Calculated properties

| crystal | space group | functional | V/N [Å³/atom] | experimental value |
|---|---|---|---|---|
| MoS2 | R-3m | r2SCAN+rVV10 | 19.0 | MoS2 (R3m): volume 17.73 Å³/atom (diffraction) |
| rhombohedral CeNH | R-3m | r²SCAN | 13.8 | - |
| orthorhombic Ni3Zn2B | Immm | r²SCAN | 10.6 | - |
| monoclinic CuNbO3 | C2/m | r²SCAN | 14.4 | volume 13.54 Å³/atom (diffraction) |
| MnNiGe | P-62m | GGA-PBE | 13.2 | - |
| tetragonal ordered Mg0.5Zn0.5S | I-42d | r²SCAN | 21.1 | - |
| monoclinic AgCuO2 | C2/m | r²SCAN | 12.0 | AgCuO2 (R-3m): volume 12.39 Å³/atom (diffraction) |
| malayaite (CaSnSiO5) | - | r2SCANh | 12.2 | volume 12.13 Å³/atom (300 K, diffraction) |
| TmScS3 | Pnma | GGA-PBE | 21.0 | - |
| KMn3O6 | Cmcm | GGA-PBE | 13.8 | - |
| tetragonal Au3Zn | I4/mmm | r²SCAN | 16.6 | Au3Zn (Cmce): volume 16.26 Å³/atom (diffraction) |
| cubic LiRuGa2 | Fm-3m | rev-vdW-DF2 | 13.8 | volume 14.03 Å³/atom (diffraction) |
| Ti2SiP | P21/m | r²SCAN | 15.2 | - |
| monoclinic K2Cu2Cd(CN)6 | Cm | r²SCAN | 18.8 | - |
| orthorhombic SiHS | Fdd2 | r²SCAN | 19.3 | - |
| orthorhombic MnSiO3 (manganese metasilicate) | Pbcn | r2SCAN+U | 11.7 | MnSiO3 (P-1): volume 11.50 Å³/atom (diffraction) |